Ti2IrGe2 [P4/mnc], (100) surface, 6.4 Å film by SOGGA (remark: doubtful: it includes the strain energy of another functional's geometry) -> γ_surf 1.88 J m-2
Y₄CuAg₃Se₈ [P3m1, #156] by HSE06 -> calculated E_g 2.43 eV
InAlGaP₂As [C2, #5] by SOGGA -> orientationally averaged effective hole mass (harmonic average) 0.204 m₀, maximum zone-centre phonon frequency ω_max of the modelled cell 407.9 cm^-1, alloy formation enthalpy from the Imm2 parent compounds InAl₂P₂As and InGa₂P₂As 2.072 meV atom⁻¹
Rh₃CuGa₄ [P4/mmm, #123] by r2SCAN -> a 3.003 Å, c-axis lattice parameter 11.97 Å, crystallographic density D_x 10.01 g/cm3, mean nearest-neighbor separation 2.593 Å, average distance d_avg from Cu to the 8 nearest atoms 2.571 Å
Ti₂TaFe [P4/mmm, #123], (110) surface plane, 12.6 Å slab by PBEsol -> electronic DOS in a window of about ±0.2 eV centered on the Fermi energy 0.835 states/eV per atom
Cu2Si [P-62m], (10-10) surface, 15.9 Å film by PBEsol -> electronic DOS in a window of about ±0.2 eV centered on the Fermi energy 0.275 states/eV per atom
Mg2HgS3 [Fdd2], (010) surface, 18.2 Å film by HSE06 -> γ_surf 0.42 J m-2
discandium carbide (Sc₂C) [P3̄m1, #164], La_Sc, 1 in every 18 substituted by vdW-DF2 -> electronic DOS in a window of about ±0.4 eV centered on the Fermi energy 0.909 states/eV per atom
InCdBr₃ [Pnma, #62], (010) surface plane, 8.1 Å slab by WC (remark: doubtful: it includes the strain energy of another functional's geometry) -> γ_surf 0.21 J m-2
SmSF [P4/nmm, #129], neutral V_Sm, supercell size: 24 atoms, reference: pure elements by PBEsol -> formation energy E_f 8.39 eV
RuCo₃Si₈ [Fmmm, #69], neutral V_Co (site 1 of 2), 24 atoms per supercell by PBEsol -> electronic DOS in a window of about ±0.4 eV centered on the Fermi energy 0.400 states/eV per atom
NiAl₂, (100) film, ~8 Å thick ({100} of the parent tetragonal lattice), outermost Al replaced by Si by LDA (remark: doubtful) -> electronic DOS in a window of about ±0.2 eV centered on the Fermi energy 0.350 states/eV per atom
RhCoCu₂Al₆ [P3m1, #156], neutral Co_Al (next to 6 Al, 4 Cu and 1 Rh), 30 atoms per supercell by WC -> electronic DOS in a window of about ±0.4 eV centered on the Fermi energy 0.473 states/eV per atom, spin polarization near E_F -12.59 %, cell spin magnetic moment 1.681 Bohr magnetons, largest local spin magnetic moment μ_spin 1.376 Bohr magnetons
praseodymium tetraboride (PrB₄) [P4/mbm, #127], (100) surface plane, 7.1 Å slab by PBEsol -> electronic DOS in a window of about ±0.2 eV centered on the Fermi energy 1.439 states/eV per atom, spin polarization near E_F 77.69 %, largest local spin magnetic moment μ_spin 1.965 Bohr magnetons
elemental silicon (Si) [Ia3̄, #206], Rh_Si, 1 in every 64 substituted by HSE06 -> calculated largest eigenvalue gap in the neighborhood of the Fermi level 0.312 eV, calculated HOMO-LUMO energy gap ΔE_HL 0.000 eV [experiment: undoped Si (Ia-3): band gap = 0.03 eV (far-infrared transmission)]
1T-SiTe2 [P-3m1], Re substituting for Si, 1 in 9 by OFR2 -> electronic DOS in a window of about ±0.4 eV centered on the Fermi energy 0.547 states/eV per atom